DFT results

Formula	Space group	System	Theory	Remark	Result	expt.
CsAg2PS4	Ama2	-	r2SCAN+rVV10	-	pressure dependence of the mean index of refraction d⟨n⟩/dP 20.13 10⁻³ per GPa; maximum stress-optic coefficient 33.15 per TPa; max. AOFM for longitudinal acoustic waves 25.2 10⁻¹⁵ s³/kg; maximum Brillouin figure of merit n⁷p²/(ρv) 599.1 10⁻⁹ m² s/kg	-
BaCu6P2	P4/mmm	-	r²SCAN	-	volume per atom 16.0 Å³/atom	-
Ca7BaBr8F8	P4mm	-	r²SCAN	-	pressure dependence of the mean index of refraction d⟨n⟩/dP 33.81 10⁻³ per GPa; maximum stress-optic coefficient 20.3 per TPa; max. AOFM for longitudinal acoustic waves 68.43 10⁻¹⁵ s³/kg; maximum Brillouin figure of merit n⁷p²/(ρv) 257.7 10⁻⁹ m² s/kg	-
iridarsenite (iridium diarsenide)	-	-	r²SCAN	-	density ρ 10.73 g/cm^3; formation energy ΔEcp relative to the most competing phases -115 meV/atom; crystal binding energy relative to isolated atoms 4.84 eV per atom	density 10.86 g/cm³ (300 K)
defect chalcopyrite mercury gallium selenide	-	-	r2SCAN+rVV10	-	density ρ 6.10 g/cm^3; formation energy ΔEcp relative to the most competing phases -28 meV/atom; crystal binding energy relative to isolated atoms 3.11 eV per atom	density 6.18 g/cm³ (defect chalcopyrite)
BaRbI3	Pnma	temperature: 300	Boltzmann equation in PET-MAD, on a structure that the potential relaxed and DFT didn't	-	MLIP-BTE ⟨κ_lat⟩ at room temperature 0.41 W/mK; largest principal value of the lattice thermal conductivity tensor at room temperature (machine learning interatomic potential, phonon BTE) 0.43 W/mK; κL along the lowest-κ direction at room temperature (MLIP, BTE) 0.37 W/mK; lattice thermal conductivity anisotropy ratio κ_max/κ_min at room temperature (BTE, machine-learned potential) 1.17; Tr(κL)/3 of the isotope-pure crystal at room temperature from the phonon Boltzmann equation with an ML interatomic potential 0.41 W/mK; mode-averaged relative phonon linewidth ⟨Γ/ω⟩ (MLFF + BTE, 300 K) 4.8 %	-
V2Pb2BaO8	R-3m	-	r²SCAN	-	magnetic moment per atom 0.00 μB per atom	-
BaAuPb3	P4/nmm	-	r²SCAN	-	volume per atom 32.1 Å³/atom	-
BiO(HCO2)	Cmme	-	r²SCAN	-	density ρ 5.77 g/cm^3; formation energy ΔEcp relative to the most competing phases 186 meV/atom; crystal binding energy relative to isolated atoms 4.49 eV per atom	-
InHg2Se3I	P1	-	r2SCAN+rVV10	-	electron effective mass 0.14 m_e	-
K2SiAs2	Ibam	-	r2SCAN+rVV10 with independent particles and r2SCAN+rVV10's gap, at long wavelengths	-	long-wavelength birefringence in the independent-particle approximation 0.436; n(0) (IPA) 2.56	-
Li5OBr3	Immm	-	GGA-PBEsol	-	high-frequency dielectric constant ε∞ 3.53; lowest optical phonon frequency at Γ 50 cm-1; highest Γ-point phonon frequency including LO–TO splitting 578 cm-1; mean infrared-active phonon frequency 88 cm-1	-
RbAuTe	Pmma	-	r2SCAN+rVV10	without LO-TO splitting	ω_max(Γ) 202 cm-1	-
NbBa2SbO6	R3	-	r2SCAN, averaged at 300 K	-	mean hole effective mass mh* 0.91 m_e	-
thallium triiodide	C2/m	-	r2SCAN+rVV10	-	formation energy -0.35 eV per atom	-
Ni2BaSi	Pmmn	-	GGA-PBEsol	-	logarithmically averaged phonon energy ħω_log 14.0 meV; λep⟨(ħω)²⟩ 103 meV²	-
Ge3Te2Se	P3m1	-	r2SCAN+D4	-	conduction-band density of states effective mass 0.87 m_e; closest approach in energy of the next band to the lowest conduction band in the vicinity of the CBM 0.29 eV; minimum directional electron effective mass 0.11 m_e; maximum directional electron effective mass 0.33 m_e; energy of the next band above the CBM at the same k-point, relative to the CBM 0.37 eV; hole density-of-states effective mass 1.27 m_e	-
cubic antiperovskite K3OBr	-	-	r2SCAN+rVV10	-	electron effective mass 0.40 m_e	-
cubic FeVSb	-	-	GGA-PBEsol	-	calculated bandgap energy 0.32 eV	-
Ta2TiSe6	P-31m	-	r²SCAN	-	signed spin polarisation of the current (majority +, minority −) 0.0 %; min. plasma freq. over all directions 1.56 eV; ωp (maximum over directions) 4.61 eV; product of bulk resistivity and electron mean free path 18.0 10⁻¹⁶ Ω m²; (ρλ)_min (best transport axis) 12.7 10⁻¹⁶ Ω m²; ρλ along the worst axis 101.0 10⁻¹⁶ Ω m²	-
Ni2CaSi2	I4/mmm	-	r²SCAN	-	lowest principal value of ρe-ph at room temperature from the r2SCAN functional 12.32 μΩ·cm; r2SCAN electrical resistivity anisotropy ratio (max/min) 1.1; phonon-limited resistivity at 77 K from the Ziman formula (r2SCAN) 1.73 μΩ·cm; temperature coefficient of the phonon-limited resistivity at room temperature in r2SCAN 0.382 % per K; r2SCAN Drude scattering time τ at room temperature 12.3 fs; unscreened plasma frequency ωp from the r²SCAN functional 5.51 eV	-
L10 CdPt	-	-	r2SCAN, from the optical spectrum	-	plasma frequency of the conduction electrons 7.26 eV	-
Na2GaAlSi2O8	P-4	-	r2SCAN, of the electrons alone, at long wavelengths	-	n 1.554; linear birefringence 0.016	-
Y2PI2	P-3m1	-	r2SCAN+rVV10	-	density ρ 5.03 g/cm^3; formation energy ΔEcp relative to the most competing phases -98 meV/atom; crystal binding energy relative to isolated atoms 4.80 eV per atom; electronic DOS g(EF) 0.28 per eV per atom	-
NaTbSi2O6	P-1	-	r²SCAN	4f levels left out	calculated smallest direct gap 4.97 eV	-
Ti2Sn	P63/mmc	-	GGA-PBEsol	-	mean linear thermal expansion coefficient at room temperature (full QHA, PBEsol) 11.5 10⁻⁶/K; proportion of the expansion from γ > 0 modes offset by γ < 0 modes at room temperature in PBEsol 0.0 %	-
Nb2In7C	R-3m	-	r²SCAN	-	formation energy -0.16 eV per atom	-
CaCO3	Ama2	-	r²SCAN	without LO-TO splitting	ω_max(Γ) 1563 cm-1	CaCO3 (Pnma): highest zone-centre phonon 1575 cm⁻¹ (298 K, Raman spectroscopy)
PtCs2F4	P4/mmm	-	r2SCAN+rVV10	-	ω_max(Γ) without LO-TO splitting 535 cm-1; ν (strongest IR line) 501 cm-1; relative contribution of the strongest band to the total infrared intensity 63 %; maximum IR mode intensity 490 km/mol per formula unit; total integrated infrared absorption intensity per unit volume 4.71 km/mol per Å³	-
potassium germyl	R3m	-	r²SCAN	-	density ρ 2.04 g/cm^3; formation energy ΔEcp relative to the most competing phases 28 meV/atom; crystal binding energy relative to isolated atoms 2.50 eV per atom	-
Sr2ZnBeF8	P21	-	r²SCAN	-	r2SCAN electronic dielectric constant 2.13	-
Sc2CO	R-3m	-	HSE06	-	calculated bandgap energy 1.98 eV	-